Compound  Space group  Case  Theory  Remark  Atomic volume [Å3/atom]  expt.
AgCu2Ti3S8  No. 166  -  DFT-HSE06  -  18  -
Mo5MgTe8  No. 216  -  vdW-DF3-opt1  -  27  -
AuV2Ta6  No. 71  -  DFT-PBEsol  -  17  -
AuMn4C2As  No. 187  -  BEEF-vdW  -  12  -
ScPt5Sb  P4/mmm  +2.4% uniaxial strain along [100]  HISS+SOC  -  17  -
MgHf4N2S  No. 187  -  DFT-PBEsol  -  15  -
BiAu3  No. 59  -  DFT-PBEsol  -  20  -
Nb2Co3Al3  P4mm  +0.75% uniaxial strain along [110]  DFT-PBEsol  -  14  -
AuPt2CoGe2  P-6m2  -  DFT (LDA)  -  14  -
Cd4CsN2As  No. 123  -  WC  -  22  -
CuRh8  No. 139  under an applied pressure of 8 GPa  vdW-DF2  -  15  -
Ca3SiO  No. 74  -  PET-OMat-S (machine-learned potential)  -  21  Ca3SiO (Pnma): volume = 20.98 Å³/atom (diffraction)
GaAgSO  No. 1  P1-ordered, unlike-pair fraction 55%  SevenNet-0 (machine-learned potential)  doubtful: a label or description may not fit the structure that was computed  18  -
C6H4S4  P-1  at 4 GPa  PET-OMat-S+D3(BJ) (machine-learned potential)  -  12  C6H4S4 (P-1) at ambient pressure: volume = 14.46 Å³/atom (100 K, diffraction)
MgPo  F-43m  -  DFT-r2SCAN  -  37  -
LaCoSn6  P4/mmm  -  BEEF-vdW  -  28  -
NbLi3O4  No. 121  -  DFT-HSE06  -  11  NbLi3O4 (C2/m): volume = 9.48 Å³/atom (300 K, diffraction)
SnGe2SSe5  No. 8  (001)-plane biaxial strain: +2.4%  r²SCAN+D3(BJ)  -  24  -
Ru2Co2GeSi  No. 99  -  SevenNet-l3i5 (machine-learned potential)  -  14  -
W2O5  C2/c  -3% biaxial strain in the (001) plane  DFT-PBEsol  -  11  -
Ga4InP2As3  No. 44  -  DFT-r2SCAN  -  23  -
vacancy-ordered double perovskite HfCs2Br6  -  -  PBEsol+D3(BJ)-ATM+SOC  -  32  -
TaTl2Cl2Br4  No. 12  -  DFT-r2SCAN  -  30  -
Sr2CoPd3Ga4  P-4m2  -  DFT-PBEsol  doubtful: it relaxed to a cell whose proportions differ from the given one's by over 8%  19  -